First-principles data

DFT (r2SCAN) gives YFe2Ga in Pmma an energy of formation of -0.29 eV/atom.
r²SCAN+rVV10 predicts that the (1 0 0) surface of hexahydroborite (Ca[B(OH)4]2·2H2O) has a surface energy of 0.31 J/m2.
r²SCAN+rVV10 gives In4O12Pb3 in #2 a bulk modulus of 163 GPa.
DD-r²SCANH with spin-orbit coupling gives Cu2KNbS4 in #40 an excess of the least direct gap over the band gap by DD-r2SCANH of 0.02 eV.
r²SCAN+DMFT at 600 K with a fixed double counting predicts that Fe6Ge4Zr in #166 has a magnetic ions' share of the states at the poorer edge of the gap by DMFT, taken as 0 if there is no gap or a wide band sets it of 0.00 %.
Measurements on O3SiSr (C2/c) find a formation enthalpy of -3.386 eV/atom (298 K). the RPA on formation and cohesion (on r²SCAN's orbitals) predicts that O3SiSr in #221 has a cohesive energy by the RPA of 5.73 eV per atom and a formation energy by the RPA of -3.06 eV per atom.
DFT (r2SCAN) gives S2SeY2 in #62 a bulk modulus of 77 GPa.
DFT (r2SCAN) gives Mn4P2Y in #136 a density of 6.03 g/cm³, an energy above competing phases of 19 meV/atom, a cohesive energy of 4.15 eV/atom and a states at Fermi level of 0.63 per eV per atom.
Measurements on MgGeN2 (Pna21) find a band gap of 4.28 eV (film, optical transmittance). hybrid DFT (HSE06) gives orthorhombic MgGeN2 in Pna21 a theoretical band gap of 4.18 eV.
AFQMC on cohesion (with the RPA's size correction) gives CsVN2 in Fd-3m a cohesive energy by AFQMC of 4.66 eV per atom and a share of the cohesive energy that comes from correlation of 78 %.
DFT (r2SCAN) gives ordered Ga0.5Al0.5O in #166 a shear modulus of 134 GPa and a Young's modulus of 320 GPa.
DFT (r2SCAN) predicts that MgHgSn2P4 in I-4 has a volume of 25.2 Å³/atom.
AFQMC on cohesion (against r²SCAN) gives GaO3Si in #162 a correction by AFQMC to the cohesive energy of 0.02 eV per atom.
DFT (r2SCAN) gives C4NbTi3 in #166 a volume of 10.4 Å³/atom.
As measured, Ba2MnWO6 (Fm-3m) has an ordered moment of 4.5 μB (cubic double perovskite, for Mn, 2 K, neutron powder diffraction). r²SCAN+U predicts that double perovskite Ba2MnWO6 in Fm-3m has a largest atomic moment of 4.24 μB, a magnetisation of 0.00 T and a lead of parallel spins over the best other order of -8 meV per magnetic atom.
PBEsol+DMFT at 600 K predicts that clinopyroxene CaCoGe2O6 has a magnetic ions' share of the states at the poorer edge of the gap by DMFT, taken as 0 if there is no gap or a wide band sets it of 9 %.
Experiment gives NiWO4 (P2/c) a Curie-Weiss temperature of -85 K (along b, by magnetic susceptibility, on a single crystal). HSE06 fit to orders predicts that NiWO4 in P2/c (transition: Néel) has a mean-field Néel temperature by the fit to orders in HSE06 of 41 K, a Curie-Weiss temperature by the fit to orders in HSE06 of -18 K, a magnon bandwidth by the fit to orders in HSE06 of 16 meV and a magnon speed by the fit to orders in HSE06 of 5.9 km/s.
r²SCAN+rVV10 gives the (101) surface of Sr2Bi in I4/mmm a work function of 2.39 eV.
As measured, NaO2V (C2/m) has an ordered moment of 0.98 μB (powder, for V). DFT (r2SCAN) gives NaO2V in #166 (remark: the magnetic order is undecided) a largest atomic moment of 1.46 μB and a magnetisation of 0.00 T.
DFT (r2SCAN) predicts that Mo4Fe4Si7 in I4/mmm has a largest atomic moment of 1.65 μB, a magnetisation of 0.00 T, a size of the spin polarisation at Fermi level of 0.00 % and a lead of parallel spins over the best other order of -40 meV per magnetic atom.
Experiment gives CaO (Fm-3m) a formation enthalpy of -635.09 kJ/mol (lime, 298 K, calorimetry). DFT (r2SCAN) gives rock-salt CaO in #225 an energy of formation of -3.22 eV/atom.
PBEsol+DMFT at 600 K with a fixed double counting, paramagnetic gives Sc4Ni3Pb4 in R3 a paramagnet's gap by DMFT of 0.0 eV, a mass enhancement by DMFT of 1.06, an electronic heat capacity coefficient γ by DMFT, per formula unit of 18.0 mJ/(mol K²), a largest instantaneous local moment along one axis by DMFT of 0.99 μB and a paramagnet's largest lasting local moment along one axis by DMFT of 0.00 μB.
hybrid DFT (HSE06) gives Au2S2SeSn in #36 a theoretical band gap of 2.07 eV.
the RPA on the spins' coupling (on r²SCAN+U's orbitals) predicts that spinel CoCr2O4 in Fd-3m has a lead of parallel spins by the RPA of -45 meV per magnetic atom and a coupling across one anion by the RPA of -5.6 meV.